Simulation summary

* Mg2Sn3PbAs4 (Pm): DFT-r2SCAN volume 25 Å³/atom
* cubic perovskite cesium magnesium chloride, at 4 GPa: DFT-r2SCAN volume 24 Å³/atom
* rhombohedral ZnAlPS (R3m, rhombohedral), +2% biaxial strain in the (10-10) plane: PET-MAD-S 1.6 (machine-learned potential) volume 21 Å³/atom
* rhombohedral Sn₄Ge₃Pb₃ (R3m, rhombohedral): rev-vdW-DF2 volume 35 Å³/atom
* MgZn3S2Se2 (R3m): MACE-MPA-0 (machine-learned potential) volume 23 Å³/atom
* tetragonal Al₃NAs₂ (I4̄m2, tetragonal), -1.5% uniaxial strain along [110]: PET-OMat-S (machine-learned potential) volume 18 Å³/atom
* monoclinic Fe₂CoMn₃ (P2/m, monoclinic): DFT-HSE06 (remark: not the ground state; doubtful) volume 10 Å³/atom
* rhombohedral ordered CaSe₀.₅Te₀.₅ (R3̄m, rhombohedral): DFT-PBEsol volume 28 Å³/atom
* tetragonal titanium ditelluride (I4/mmm, tetragonal): rVV10 volume 26 Å³/atom; vs observed: TiTe2 (P-3m1): volume 26.76 Å³/atom (diffraction)
* monoclinic ordered In₀.₂₅Ga₀.₅Al₀.₂₅Sb₀.₅As₀.₅ (Cm, monoclinic), -3% uniaxial strain along [001]: mBEEF volume 27 Å³/atom
* trigonal MgLaPt₂Zn₂ (P3̄m1, trigonal): rev-vdW-DF2 volume 19 Å³/atom
* rhombohedral GaAl₂Ge (R3m, rhombohedral): rev-vdW-DF2 volume 19 Å³/atom